DFT results

Compound  Space group  System  Method  Remark  Result  experimental value
Ti2Co3Si  P63/mmc  (10-10) surface, 4.1 Å film  SOGGA  -  calculated band gap E_g 0.00 eV  -
chalcopyrite CuBSe2  -  substitutional palladium on the copper site (Pd_Cu), 25% Pd doping  DD-RSH-CAM  -  calculated electronic gap between occupied and empty levels 1.104 eV; total magnetic moment per cell 1 μ_B; largest on-site spin moment 0.587 μ_B  -
La3Mn2N5 (lanthanum manganese nitride)  Immm, No. 71  (010)-oriented surface, 3.7 Å slab  HSE12s  not the ground state  net magnetic moment μ 0.80 μB/atom  -
Ir2In3  -  (0001) film, about 11 Å thick, with Zn for the outermost In  HSE  -  near-Fermi-level density of states (DOS, window half-width ≈ 0.2 eV) 0.310 states/eV per atom  -
Ca2Rh intermetallic  I4/mcm, No. 140  -  r²SCAN  -  a 7.010 angstrom; c 6.267 angstrom; mass density 3.948 g/cm3; avg. NN distance r_NN 3.000 angstrom; minimum nearest-neighbour distance 3.000 angstrom  -
Ni6In2SnSb  P-6m2  (11-20) surface, 6.2 Å film  GGA-PBEsol  -  work function φ 4.65 eV  -
Mn2FeSn  F-43m  (110) surface, 4.2 Å film  r²SCAN  -  calculated band gap E_g 0.00 eV  -
Hf2RuAl3 intermetallic  P63/mmc, No. 194  (10-10)-oriented surface, 13.6 Å slab  r²SCAN  -  work function φ 3.80 eV  -
In4Ga2AlP7 (indium gallium aluminum phosphide)  R3m, No. 160  neutral phosphorus vacancy (V_P) (site 3 of 7), periodic cell with 42 atoms  LDA  -  calculated electronic gap between occupied and empty levels 0.000 eV  -
Zn2HgS2Se  R3m, No. 160  (11-20)-oriented surface, 7.9 Å slab  r²SCAN  -  γ_surf 0.24 J/m²  -
YOs2Si2  I4/mmm  neutral Os interstitial, 25-atom cell, from the pure elements  BEEF-vdW  doubtful: it includes the strain energy of another functional's geometry  energy of formation 4.18 eV  -
La2Zn4GaAl3 intermetallic  P-4m2, No. 115  neutral lanthanum vacancy (V_La), 30-atom cell, chemical potentials of the pure elements  r2SCAN+D3(BJ)  -  energy of formation 4.82 eV  -
TaWMo2 intermetallic  Imm2, No. 44  (010)-oriented surface, 4.5 Å slab  GGA-PBEsol  -  near-Fermi-level density of states (DOS, window half-width ≈ 0.2 eV) 1.341 states/eV per atom  -
V4N2PAs  P-6m2, No. 187  substitutional oxygen on the nitrogen site (O_N), site fraction 1/8  r²SCAN  -  near-Fermi-level density of states (DOS, window half-width ≈ 0.4 eV) 0.761 states/eV per atom  -
Hf3Co2Ga4 intermetallic  P-6, No. 174  -  LDA  -  formation energy -0.64 eV atom⁻¹  -
RuCu intermetallic  P-6m2, No. 187  (11-20)-oriented surface, 3.9 Å slab  r²SCAN  -  γ_surf 2.32 J/m²  -
Cd2SiO4  Fddd, No. 70  neutral oxygen vacancy (V_O), periodic cell with 28 atoms  HSE  -  calculated largest gap near E_F 2.534 eV; calculated electronic gap between occupied and empty levels 2.534 eV  -
Ta4Nb3C7 (tantalum niobium carbide)  R-3m, No. 166  -  MACE-MPA-0 (machine-learned potential)  -  formation energy -0.60 eV atom⁻¹  -
Zr2Co2Sn intermetallic  Cmmm, No. 65  (100)-oriented surface, 7.8 Å slab  GGA-PBEsol  -  calculated band gap E_g 0.00 eV  -
gamma-Mg2GeO4  -  -  HSE  -  volume 10.0 A^3/atom  volume 10.01 Å³/atom (diffraction)
Cu3SbTe4  Pmn21, No. 31  (110)-oriented surface, 11.1 Å slab  r²SCAN  -  calculated band gap E_g 0.00 eV  -
AlIn5As3Sb3  P3m1, No. 156  neutral antimony-on-arsenic antisite (Sb_As) (site 2 of 3), 36-atom cell, chemical potentials of the pure elements  GGA-PBEsol  -  energy of formation 0.23 eV  -
CaAu2AgAl2  P-3m1  -  GGA-PBEsol  without LO-TO splitting  highest-frequency Γ mode without LO–TO splitting 276 cm-1  -
La2Rh3Co2B4 (lanthanum rhodium cobalt boride)  Fmmm, No. 69  -  HISS  -  near-Fermi-level density of states (DOS, window half-width ≈ 0.4 eV) 0.221 states/eV per atom  -